First-principles data

* rhombohedral magnesium zinc indium oxide (MgZn2In2O6) (space group R3m, No. 160): PBEsol volume per atom 13 Å³ per atom
* trigonal BeCd3S3Se (space group P3m1, No. 156), at 1 GPa: SG4 (remark: without LO-TO splitting) top zone-centre optical mode 538 cm⁻¹
* cubic V-Mo-Ir compound V2MoIr (space group Fm-3m, No. 225): r²SCAN+SOC (remark: doubtful) average vF 2.862 10⁵ m/s
* rhombohedral CaMnSi2O6 (space group R-3, No. 148), -2% uniaxial strain along [11-20]: r2SCAN frequency of the lowest Γ-point optical mode (negative values denote imaginary frequencies) 133.5 cm⁻¹
* InGaSbAs (space group Cc): PBE0 calculated energy band gap 1.1 eV
* monoclinic ScSb3Se4Te2 (space group Cm, No. 8): MACE-MPA-0+D3(BJ) (machine-learned potential) heat of formation -0.6 eV/atom
* hexagonal NaAlAsH (space group P63mc, No. 186), on the lattice of NaAlPH: HSE06 average distance from each atom to its closest neighbor 2.020 Å, average of the 3 shortest interatomic distances from the As site 2.396 Å
* trigonal In-Zn compound In7Zn2 (space group P-31m, No. 162), on the lattice of In7Pb2: r2SCAN calculated energy band gap 0.0 eV
* rhombohedral magnesium cadmium zinc selenide (MgCdZn5Se7) (space group R3m, No. 160): MACE-MPA-0 (machine-learned potential) elastic modulus C44 17.02 GPa, ν_VRH 0.321, longitudinal sound speed in the polycrystalline material 4.072 km/s, transverse sound velocity vt of the polycrystalline aggregate 2.091 km/s, Debye temperature from elastic wave velocities 238.2 K
* Sn6SiC (space group P3m1), +1.5% biaxial strain in the (0001) plane, other dimensions held: PBEsol frequency of the lowest Γ-point optical mode (negative values denote imaginary frequencies) 25.45 cm⁻¹
* AgCuBi (space group I4mm): HSE06 (remark: doubtful: differences from other cells or methods may come from unequal k-meshes, smearings or other settings; without LO-TO splitting) top zone-centre optical mode 129 cm⁻¹
* BeO (space group P42/mnm), at 5 GPa: HSE06 calculated minimum direct band gap 9.306 eV; vs measured: BeO (wurtzite, P63mc) at ambient pressure: band gap 10.6 eV
* Rb2In2SiGe3O12 (space group P1), on the lattice of K2In2SiGe3O12: HSE06 calculated minimum direct band gap 4.728 eV
* tetragonal Cd2Zn3S4Se (space group I-4m2, No. 119): r2SCAN heat of formation -0.9 eV/atom
* monoclinic Ga2S2Te (space group Cc, No. 9), -3% uniaxial strain along [100]: HSE06 frequency of the lowest Γ-point optical mode (negative values denote imaginary frequencies) 55.26 cm⁻¹
* rhombohedral titanium vanadium carbide (TiV2C2) (space group R-3m, No. 166): optB88-vdW density of states within about 0.2 eV of the Fermi energy 0.370 states/eV per atom